crystal; symmetry; system; functional; remark; calculated E_gap [eV]; observed
CrTiCN; R3m; in the unit cell of TiMoCN; GGA-PBE; -; 0.00; -
tantalum nitride; P6_3/mmc; -; GGA-PBE; -; 0.00; TaN (ε, hexagonal, P-62m): band gap 0 eV (a metal, no gap)
MgZr2O5; Cmcm; -; GGA-PBEsol; -; 4.31; -
BaSrRu2O6; Imm2; +2% biaxial strain in the (001) plane, other dimensions held; HSE; -; 0.00; -
AuSi4; Ccce; at 2.5 GPa; GGA-PBE; -; 0.00; -
HgSn3Se4; R-3m; in the unit cell of Pb3HgSe4; GGA-PBEsol; -; 0.00; -
Na2SeO; P-6m2; pressure: 5 GPa; DFT-LDA; -; 0.00; -
ZrHf3Se8; C2/m; C2/m configuration; HSE06@PBE; -; 1.21; -
HgSnPb2Te4; P4/mmm; -; GGA-PBEsol; -; 0.00; -
Ga2NAs; P3m1; biaxial ε∥ = +1.2%, (0001) plane; rSCAN; -; 0.00; -
Cd4PbSe5; Imm2; biaxial ε∥ = -0.75%, (010) plane; GGA-PBE; -; 1.23; -
Si5GeN8; Cc; -; HSE06@PBE; -; 5.81; -
GeSi3O8; P312; P312-type order, 38% pairs of dissimilar atoms; PBE0@PBE; -; 7.11; -
ZnO; -; sheet; HSE06@PBE; -; 2.47; -
rubidium niobate; P4mm; -; GLLB-SC; doubtful: the cells may differ in a second way, such as a distortion that only some of them made, so their differences needn't come from the stated change; 3.82; -
VTi2HfS8; Pmmm; biaxial ε∥ = +1%, (100) plane; GGA-PBE; -; 0.00; -
t-zirconia; -; -; GW (G0W0@PBE); -; 5.47; band gap 5.8 eV (tetragonal)
MoLaSb3; Pbcm; in the unit cell of LaCrSb3; GGA-PBE; -; 0.00; -
Al2B4N5Sb; Amm2; -; HSE06@PBE; -; 1.32; -
GeSiO4; Cmmm; biaxial ε∥ = +2%, (100) plane; GGA-PBE; -; 2.30; -
MoHfN2; P-3m1; biaxial ε∥ = +0.8%, (11-20) plane; GGA-PBEsol; -; 0.00; -
CuC2N2S2; P-1; +1% biaxial strain in the (010) plane; vdW-DF-cx; -; 0.00; unstrained CuC2N2S2 (triclinic chain structure, P-1): band gap 1.3 eV (powder, diffuse reflectance)
CuNiRu2; Cm; in the unit cell of Co2NiCu; DFT-LDA; -; 0.00; -
Pb4SSeTe2; Pm; -; r²SCAN; -; 0.39; -
CuNaH2O2; C2; -; HSE; -; 3.64; -
AgW; Cmme; -; r²SCAN+rVV10; -; 0.00; -
AlScYN3; P3m1; biaxial ε∥ = -0.8%, (10-10) plane; DFT-LDA; -; 0.16; -
HfSi5N8; Pm; in the unit cell of GeSi5N8; r²SCAN; -; 3.60; -
TiHfSr3O7; I4mm; +2.4% biaxial strain parallel to (001), zero out-of-plane strain; PBE0; -; 3.97; -
ZnSnO2; P3m1; in the unit cell of HgZnO2; r²SCAN; -; 0.40; -
LaSb2FeO6; R3; -; HSE03; -; 2.30; -
Zn2Mg2Se3Te; Pm; -; HSE; -; 2.44; -